{"compound": "SnSeN2S", "space_group": "I-4m2, tetragonal", "method": "PET-OMat-S (machine-learned potential)", "ΔH_f [eV per atom]": 0.71}
{"compound": "ZrNb2CN2", "space_group": "P-3m1, trigonal", "method": "PBE", "mass per unit volume [g cm⁻³]": 7.697, "nearest-neighbor distance averaged over all atoms [Å]": 2.239, "lattice parameter along the a axis [Å]": 3.184, "cell length c [Å]": 7.790, "average distance from the Zr site to its 6 nearest neighbors [Å]": 2.267}
{"compound": "perovskite lanthanum scandium oxide", "system": "+1.5% [001] uniaxial strain", "observed": "unstrained LaScO3 (Pnma): volume 13.31 Å³/atom (diffraction)", "method": "PBEsol", "volume per atom [Å³/atom]": 13.1}
{"compound": "CrTiCN", "space_group": "Cm, monoclinic", "method": "revPBE", "density of states within about 0.4 eV of the Fermi energy [states/eV per atom]": 0.333, "highest spin moment of any atom [μ_B]": 1.732}
{"compound": "TaNbTi2Al12", "space_group": "Pmmm, orthorhombic", "method": "PET-OMat-S (machine-learned potential)", "lowest ω_opt(Γ) (< 0 if imaginary) [cm⁻¹]": 130.8}
{"compound": "Y2FeSi3", "space_group": "P63/mmc, hexagonal", "method": "PBE", "lattice parameter along the a axis [Å]": 8.057, "cell length c [Å]": 7.918}
{"compound": "wurtzite InN", "space_group": "P63mc", "method": "GFN1-xTB (tight binding)", "lowest ω_opt(Γ) (< 0 if imaginary) [cm⁻¹]": 67.86}
{"compound": "Ni3Cd2Ga", "space_group": "P4/mmm", "method": "r2SCAN", "remark": "doubtful: it includes the strain energy of another functional's geometry", "ΔH_f [eV per atom]": -0.10}
{"compound": "fcc palladium", "observed": "C44 72 GPa (single crystal)", "method": "r2SCAN", "C44 [GPa]": 64.73}
{"compound": "Nb2TiVSe8", "space_group": "C2/m", "method": "WC", "remark": "doubtful: it includes the strain energy of another functional's geometry", "ΔH_f [eV per atom]": -0.76}
{"compound": "BaSrF2I2", "space_group": "R-3m, rhombohedral", "method": "PBEsol", "conduction-band effective mass [m0]": 0.73}
{"compound": "InGa4AlSb6", "space_group": "Cm", "system": "-3% biaxial strain in the (001) plane", "method": "r2SCAN", "volume per atom [Å³/atom]": 28.9}
{"compound": "Zr3C", "space_group": "R-3c", "method": "PBE", "density of states at the Fermi level [states/eV per atom]": 0.885}
{"compound": "YInAlGaO6", "space_group": "R3", "system": "+1% biaxial strain in the (0001) plane, other dimensions held", "method": "r2SCAN", "total energy per atom referenced to zero strain [meV/atom]": 3.443, "average in-plane normal stress (+ tensile, − compressive) [GPa]": 5.044}
{"compound": "perovskite europium titanium oxide", "space_group": "Pm-3m, cubic", "system": "(110) in-plane biaxial strain of -1.2%", "method": "PBEsol", "highest spin moment of any atom [μ_B]": 6.489, "total energy per atom referenced to zero strain [meV/atom]": 4.141, "average in-plane normal stress (+ tensile, − compressive) [GPa]": -4.576}
{"compound": "MnFeNi6", "space_group": "P4/mmm", "system": "-1.2% biaxial strain in the (110) plane", "method": "PBEsol", "density of states within about 0.2 eV of the Fermi energy [states/eV per atom]": 0.755, "spin polarization near E_F [%]": -35.48, "highest spin moment of any atom [μ_B]": 3.325}
{"compound": "In2Ga3AlSb6", "space_group": "P3m1, trigonal", "system": "shear strain of +1.5% between the [1-100] and [11-20] directions", "method": "PBE+D3(BJ)", "total energy per atom referenced to zero strain [meV/atom]": 0.458, "tangential stress [GPa]": 0.358}
{"compound": "HfNbO4", "space_group": "P-4m2", "system": "-0.75% uniaxial strain along [100]", "method": "PBEsol", "calculated band gap [eV]": 0.00}
{"compound": "Hf2N2S", "space_group": "P63/mmc, hexagonal", "method": "PBEsol", "static ε_r": 20.5}
{"compound": "W5Ta", "space_group": "Cmmm, orthorhombic", "method": "rev-vdW-DF2", "remark": "doubtful: it includes the strain energy of another functional's geometry", "ΔH_f [eV per atom]": -0.04}
{"compound": "CdBeSSe", "space_group": "P3m1, trigonal", "method": "PBEsol", "volume per atom [Å³/atom]": 20.5}
{"compound": "CsCl-type CoFe", "system": "-2% [110] uniaxial strain", "observed": "unstrained CoFe (phase not stated): band gap 0 eV (metallic, no gap)", "method": "PBE", "calculated band gap [eV]": 0.00}
{"compound": "GaIn2PAs2", "space_group": "P3m1, trigonal", "method": "LDA (VWN)", "calculated band gap [eV]": 0.00}
{"compound": "RuPdNiSi6", "space_group": "P3m1, trigonal", "method": "LDA", "volume per atom [Å³/atom]": 14.3}
{"compound": "aluminium hydride", "space_group": "R-3c, rhombohedral", "system": "+2% [0001] uniaxial strain", "observed": "unstrained AlH3 (Pnnm): volume 9.52 Å³/atom (293 K, diffraction)", "method": "LDA", "volume per atom [Å³/atom]": 7.9}
{"compound": "GeSiO4", "space_group": "Cmmm", "system": "+2% biaxial strain in the (100) plane, other dimensions held", "method": "PET-MAD-S 1.6+D3(BJ) (machine-learned potential)", "total energy per atom referenced to zero strain [meV/atom]": 15.09, "average in-plane normal stress (+ tensile, − compressive) [GPa]": 13.55}
{"compound": "MoWB2", "space_group": "I41md, tetragonal", "system": "fixed MoCrB2 cell", "method": "LAK", "calculated band gap [eV]": 0.00}
{"compound": "FeMnPdNi", "space_group": "Pmmm", "method": "PBE", "density of states within about 0.2 eV of the Fermi energy [states/eV per atom]": 1.010, "mean magnitude of the group velocity on the Fermi surface [10⁵ m/s]": 3.190, "spin polarization near E_F [%]": -58.02, "highest spin moment of any atom [μ_B]": 3.492}
{"compound": "zinc-blende carborundum", "observed": "volume 10.35 Å³/atom (diffraction)", "method": "PBEsol", "volume per atom [Å³/atom]": 10.3}
{"compound": "InAl4As3Sb2", "space_group": "R3m, rhombohedral", "method": "PBEsol", "conduction-band effective mass [m0]": 0.08}
{"compound": "K2HgSnCl6", "space_group": "P4/mmm, tetragonal", "method": "PBE", "density of states within about 0.2 eV of the Fermi energy [states/eV per atom]": 0.070}
{"compound": "L11 NiCu", "system": "(0001) in-plane biaxial strain of +2%", "method": "TPSS", "remark": "doubtful", "density of states within about 0.2 eV of the Fermi energy [states/eV per atom]": 0.857, "spin polarization near E_F [%]": -23.90}